Simulation summary

AM05 run on B2 cobalt aluminide (space group Pm-3m, no. 221) finished: E_f = -0.59 eV atom⁻¹ [lab value: formation enthalpy -0.572 eV/atom (CsCl type)]
r²SCAN run on NiCdO₂ (space group Fd-3m, no. 227) finished: maximum site-projected spin moment = 1.648 μB
WC+SOC run on B2 TiCo (space group Pm-3m, no. 221) finished: electronic density of states near the Fermi level (within about 0.2 eV) = 1.056 states/eV per atom, average vF = 3.183 10⁵ m/s, maximum site-projected spin moment = 0.813 μB
RPBE run on WSnO₅ (space group Pm, no. 6), +1% biaxial strain in the (001) plane finished: calculated VBM–CBM gap = 0.37 eV
PBEsol+U run on TlZnSc (space group P6₃/mmc, no. 194) finished: calculated VBM–CBM gap = 0.00 eV
r²SCAN run on Al₄CuRh (space group P4/mmm, no. 123) finished: electronic density of states near the Fermi level (within about 0.2 eV) = 0.428 states/eV per atom
PBE run on MgTe (magnesium telluride) (space group P6₃mc, no. 186), at 1.5 GPa finished: average electron effective mass = 0.18 m_e
rev-vdW-DF2 run on ReMo₂TiTe₈ (space group P-6m2, no. 187), at 3 GPa finished: electronic density of states near the Fermi level (within about 0.4 eV) = 0.456 states/eV per atom
PBEsol run on FeB-type NiY, +1.6% biaxial strain in the (001) plane finished: unit-cell edge length a = 7.146 Å, b-axis lattice constant = 4.139 Å, lattice constant c = 5.291 Å, crystal density = 6.264 g cm⁻³, ⟨dNN⟩ = 2.642 Å, min. Y–1NN distance = 2.796 Å [lab value: NiY (Pnma): a = 7.156, b = 4.124, c = 5.515 Å (diffraction, on the paper's own axes)]
EAM (force field) run on CuNi (space group Cmmm, no. 65) finished: energy per atom referenced to the P4/mmm structure = 41.48 meV per atom
SevenNet-0 (machine-learned potential) run on ordered Mg₀.₅Zn₀.₅O (space group C2/m, no. 12), at 2.5 GPa finished: mean atomic volume = 9.8 Å³ per atom
PBE+D3(BJ) run on BiAuH₄ (space group Cmmm, no. 65) finished: mean atomic volume = 12.7 Å³ per atom